Ti-W compound TiW (Cmmm), +3.6% uniaxial strain along [001], other dimensions held / PBE / mean distance to the nearest neighbour 2.771 Å / shortest distance from Ti to its first shell of neighbours 2.771 Å / longest distance from Ti to its first shell of neighbours 2.814 Å
SiTeO₄ (Cmmm), at 20 GPa / PBE / longest distance from O to its first shell of neighbours 1.831 Å / change in volume -8.447 %
ordered W₀.₅Mo₀.₅S₂, nanosheet, +0.75% uniaxial strain in its plane, at right angles to a shortest lattice vector / HSE06@PBE / theoretical band gap 2.37 eV
HfSiC₂ (R3m) / PET-OMat-S+D3(BJ) (machine-learned potential) / bulk modulus 167 GPa
GeSi3 (P3m1), +3% biaxial strain in the (0001) plane, other dimensions held / CHGNet 0.3.0 (machine-learned potential) / energy relative to the unstrained cell 13.60 meV/atom / mean in-plane stress, positive in tension 3.094 GPa
ilmenite NaBiO₃ (R-3) / MACE-MPA-0 (machine-learned potential) / volume 15.0 Å³ per atom [measured: volume 14.30 Å³/atom (diffraction)]
NbWS₂Se₂, nanosheet / PBE / lattice constant a 3.329 Å / lattice constant b 6.015 Å / mean distance to the nearest neighbour 2.488 Å / height between the outermost atoms 3.519 Å / shortest distance from S to its first shell of neighbours 2.399 Å / longest distance from S to its first shell of neighbours 2.534 Å
Cd₃PBi (Cmme) / PBEsol (remark: doubtful) / density of states within about 0.2 eV of the Fermi level 0.337 states/eV per atom
Pt-Al compound Pt₃Al (Pm-3m) / CHGNet 0.3.0 (machine-learned potential) / shear modulus (Hill average) 28.82 GPa / Young's modulus (Hill average) 82.51 GPa / elastic constant C11 235.2 GPa / elastic constant C12 182.6 GPa / elastic constant C44 30.62 GPa / Poisson's ratio (Hill average) 0.431
scandium lutetium tantalum oxide ScLuTa₂O₈ (P2), +1.5% uniaxial strain along [001] / PBEsol / theoretical band gap 3.89 eV
platinum telluride Pt₃Te₂, nanosheet, -1% biaxial strain in its plane / PBE / work function 3.81 eV
ordered AlP₀.₅Sb₀.₅ (R3m), -1.6% biaxial strain in the (0001) plane / r²SCAN / theoretical smallest direct gap 0.919 eV